{"compound": "AgC2SeSO6F6", "space_group": "P1", "method": "rVV10", "volume [A^3/atom]": 14.4}
{"compound": "rhombohedral La4Ti3O12", "space_group": "R-3", "experiment": "volume 12.33 Å³/atom (diffraction)", "method": "r2SCAN", "volume [A^3/atom]": 12.3}
{"compound": "half-Heusler NbIrSn", "method": "optB88-vdW", "volume [A^3/atom]": 20.3}
{"compound": "rhombohedral Zr3SeS5", "space_group": "R3", "system": "biaxially strained by -0.5% in the (0001) plane", "method": "LDA", "volume [A^3/atom]": 21.3}
{"compound": "1T-platinum ditelluride", "system": "under uniaxial strain of +1% in the [11-20] direction", "experiment": "unstrained PtTe2 (P-3m1): volume 24.43 Å³/atom (diffraction)", "method": "r2SCAN+SOC", "volume [A^3/atom]": 26.3}
{"compound": "cubic Cs3OI", "space_group": "Pm-3m", "method": "r2SCAN", "volume [A^3/atom]": 40.9}
{"compound": "In4NAs3", "space_group": "P3m1", "system": "at 1.5 GPa", "method": "r2SCAN+SOC", "volume [A^3/atom]": 24.5}
{"compound": "Rb2AgIrF6", "space_group": "Fm-3m", "method": "PBEsol", "volume [A^3/atom]": 16.5}
{"compound": "WNbGeSi3", "space_group": "Cm", "method": "PET-OMAD-S (machine-learned potential)", "volume [A^3/atom]": 14.3}
{"compound": "rhombohedral NiO (nickel(II) oxide)", "space_group": "R-3m", "system": "under uniaxial strain of -1.5% in the [11-20] direction", "experiment": "unstrained NiO (Fm-3m): volume 9.11 Å³/atom (diffraction)", "method": "r2SCAN", "volume [A^3/atom]": 9.0}
{"compound": "tetragonal TiRhZn", "space_group": "P4mm", "method": "HISS", "volume [A^3/atom]": 14.5}
{"compound": "orthorhombic SnS (tin monosulfide)", "space_group": "Cmc21", "experiment": "SnS (Pnma): volume 24.19 Å³/atom (diffraction)", "method": "r2SCAN+rVV10", "volume [A^3/atom]": 24.7}
{"compound": "tetragonal Na2Ag2Br3I", "space_group": "P4/mmm", "method": "LDA", "volume [A^3/atom]": 24.1}
{"compound": "orthorhombic B2NP", "space_group": "Pmc21", "system": "biaxially strained by -3.6% in the (100) plane", "method": "PBEsol", "volume [A^3/atom]": 8.1}
{"compound": "hexagonal Ba2MgCl6", "space_group": "P-62m", "method": "r2SCAN+D3(BJ)", "volume [A^3/atom]": 25.1}
{"compound": "rhombohedral GaAlAs2", "space_group": "R3m", "method": "PBEsol", "volume [A^3/atom]": 22.8}
{"compound": "monoclinic Cd3Hg3Se2Te4", "space_group": "Cm", "method": "r2SCAN+rVV10", "volume [A^3/atom]": 32.5}
{"compound": "orthorhombic LiTiNO", "space_group": "Pmmn", "method": "BLYP", "volume [A^3/atom]": 9.7}
{"compound": "Mg3Ca", "space_group": "Fm-3m", "method": "optB88-vdW", "volume [A^3/atom]": 25.6}
{"compound": "monoclinic Ag2Ga2TeS3", "space_group": "C2", "method": "LDA", "volume [A^3/atom]": 22.4}
{"compound": "CdZn3Te4", "space_group": "R3m", "method": "r2SCAN", "volume [A^3/atom]": 30.2}
{"compound": "monoclinic HfWTi2Si4", "space_group": "Pm", "method": "r2SCAN+SOC", "volume [A^3/atom]": 15.0}
{"compound": "rhombohedral BaSrPI", "space_group": "R3m", "method": "PBEsol", "volume [A^3/atom]": 35.9}
{"compound": "Sb2O3", "space_group": "P31c", "experiment": "Sb2O3 (Fd-3m): volume 17.34 Å³/atom (diffraction)", "method": "PET-OMat-S+D3(BJ) (machine-learned potential)", "volume [A^3/atom]": 14.7}
{"compound": "cubic Hf3As4", "space_group": "I-43d", "method": "MS1", "volume [A^3/atom]": 18.6}
{"compound": "CuPSe", "space_group": "Pnma", "method": "PBEsol", "volume [A^3/atom]": 18.9}
{"compound": "orthorhombic Sr2IrRhN2", "space_group": "Pmmm", "method": "r2SCAN", "volume [A^3/atom]": 18.5}
{"compound": "tetragonal Ti5Cu3", "space_group": "P-4m2", "method": "EAM (force field)", "remark": "doubtful: it relaxed to a cell whose proportions differ from the given one's by over 8%", "volume [A^3/atom]": 15.8}
{"compound": "KRbLaYTe4", "space_group": "P2/m", "system": "+0.8% biaxial strain in the (001) plane", "method": "PBEsol", "volume [A^3/atom]": 37.4}
{"compound": "zinc-blende cadmium sulphide", "space_group": "F-43m", "system": "biaxially strained by +1% in the (110) plane", "experiment": "unstrained CdS (F-43m): volume 24.81 Å³/atom (diffraction)", "method": "r2SCAN", "volume [A^3/atom]": 25.7}
{"compound": "orthorhombic Al4As3Sb", "space_group": "Pmm2", "system": "biaxially strained by +0.5% in the (001) plane", "method": "PBEsol", "volume [A^3/atom]": 24.5}
{"compound": "trigonal CoPtW2P4", "space_group": "P-3m1", "method": "HSE06", "volume [A^3/atom]": 13.9}